Simulation summary

| Crystal | Space group | Case | Functional | Result | lab value |
|---|---|---|---|---|---|
| NaHF2 (sodium bifluoride) | R-3m | under uniaxial strain of -3.6% in the [0001] direction | DFT (PBEsol) | lattice parameter along the a axis 3.547 Å; cell parameter along the c axis 13.28 Å; calculated density 2.135 g/cm^3; average nearest-neighbour interatomic distance 1.432 Å; minimum first-shell distance around Na 2.312 Å; maximum first-shell Na–neighbour separation r_max 2.312 Å | unstrained NaHF2 (R-3m): a = 3.468, c = 13.76 Å (298 K, X-ray powder diffraction with a tungsten internal standard), density = 2.14 g/cm³ |
| NbCl2Br2 | Cm | pressurized to 3 GPa | PBE+D3(BJ) | lattice parameter along the a axis 11.44 Å; unit cell dimension b 6.842 Å; cell parameter along the c axis 8.143 Å; calculated density 4.561 g/cm^3; average nearest-neighbour interatomic distance 2.425 Å; minimum first-shell distance around Br 2.451 Å | - |
| monoclinic AlGaO3 | C2/m | - | DFT (PBEsol) | lattice parameter along the a axis 12.11 Å; unit cell dimension b 3.000 Å; cell parameter along the c axis 5.718 Å; calculated density 4.759 g/cm^3; average nearest-neighbour interatomic distance 1.808 Å; interaxial angle β in the conventional cell 103.5 degrees | - |
| K4CuAgP2 | C2/m | +1.5% (100) biaxial strain | DFT (PBEsol) | lattice parameter along the a axis 7.410 Å; unit cell dimension b 9.903 Å; cell parameter along the c axis 5.852 Å; calculated density 3.015 g/cm^3; average nearest-neighbour interatomic distance 2.816 Å; minimum first-shell distance around K 3.354 Å | - |
| LaCr4Al8 | I4/mmm | - | DFT (PBE) | lattice parameter along the a axis 9.073 Å; cell parameter along the c axis 5.064 Å | - |
| In2AlP3 | P3m1 | - | DFT (PBE) | lattice parameter along the a axis 4.100 Å; cell parameter along the c axis 10.06 Å; calculated density 3.966 g/cm^3; average nearest-neighbour interatomic distance 2.472 Å; minimum first-shell distance around In 2.539 Å; maximum first-shell In–neighbour separation r_max 2.583 Å | - |
| CdMn2ZnSe4 | Pm | +1.5% (100) biaxial strain | DFT (PBE) | lattice parameter along the a axis 7.111 Å; unit cell dimension b 4.241 Å; cell parameter along the c axis 7.351 Å; calculated density 4.807 g/cm^3; average nearest-neighbour interatomic distance 2.525 Å; minimum first-shell distance around Se 2.473 Å | - |
| M'-lutetium tantalate | - | +1% (001) biaxial strain | DFT (PBEsol) | lattice parameter along the a axis 5.107 Å; unit cell dimension b 5.440 Å; cell parameter along the c axis 5.197 Å; calculated density 9.717 g/cm^3; average nearest-neighbour interatomic distance 1.974 Å; minimum first-shell distance around Lu 2.230 Å | LuTaO4 (M'-type fergusonite, P2/a, P2/c): a = 5.237, b = 5.424, c = 5.058 Å (ceramic, P2/a setting, powder XRD, on the paper's own axes); unstrained LuTaO4 (phase not stated): density = 9.75 g/cm³ |
| Mg2Pt2TlHgSi2 | P3m1 | +0.8% biaxial strain in the (0001) plane | DFT (PBE) | lattice parameter along the a axis 4.239 Å; cell parameter along the c axis 21.60 Å; calculated density 8.890 g/cm^3; average nearest-neighbour interatomic distance 2.683 Å; minimum first-shell distance around Tl 3.181 Å; maximum first-shell Tl–neighbour separation r_max 3.786 Å | - |
| MnFeNi2 | P4mm | - | DFT (PBE) | lattice parameter along the a axis 2.466 Å; cell parameter along the c axis 7.234 Å; calculated density 8.611 g/cm^3; average nearest-neighbour interatomic distance 2.466 Å | - |
| WMo3S6Se2 | Cm | +4.5% biaxial strain in the (100) plane | r2SCAN+D3(BJ) | lattice parameter along the a axis 25.29 Å; unit cell dimension b 3.345 Å; cell parameter along the c axis 5.790 Å; calculated density 5.714 g/cm^3; average nearest-neighbour interatomic distance 2.454 Å; minimum first-shell distance around W 2.431 Å | - |
| MgZnO2 | Pmn2_1 | -2% (001) biaxial strain | DFT (PBEsol) | lattice parameter along the a axis 3.204 Å; unit cell dimension b 5.495 Å; cell parameter along the c axis 5.282 Å; calculated density 4.346 g/cm^3; average nearest-neighbour interatomic distance 1.954 Å; minimum first-shell distance around Zn 1.958 Å | - |
| Au2O3I | R-3m | - | DFT (PBEsol) | lattice parameter along the a axis 6.719 Å; cell parameter along the c axis 15.60 Å; calculated density 9.291 g/cm^3; average nearest-neighbour interatomic distance 2.201 Å | - |
| Cd2Zn5S6Se | R3m | - | DFT (PBE) | lattice parameter along the a axis 3.958 Å; cell parameter along the c axis 68.84 Å; calculated density 4.391 g/cm^3; average nearest-neighbour interatomic distance 2.397 Å | - |
| MnS | Cmc21 | +1.5% uniaxial strain along [100] | DFT (PBEsol) | lattice parameter along the a axis 3.877 Å; unit cell dimension b 6.362 Å; cell parameter along the c axis 6.314 Å; calculated density 3.711 g/cm^3; average nearest-neighbour interatomic distance 2.320 Å; minimum first-shell distance around S 2.320 Å | unstrained MnS (Fm-3m): density = 4.02 g/cm³ |
| TaMoS2Se2 | P3m1 | pressurized to 4.5 GPa | PBE+D3(BJ) | lattice parameter along the a axis 3.244 Å; cell parameter along the c axis 11.86 Å; calculated density 7.668 g/cm^3; average nearest-neighbour interatomic distance 2.459 Å; minimum first-shell distance around S 2.401 Å; maximum first-shell S–neighbour separation r_max 2.432 Å | - |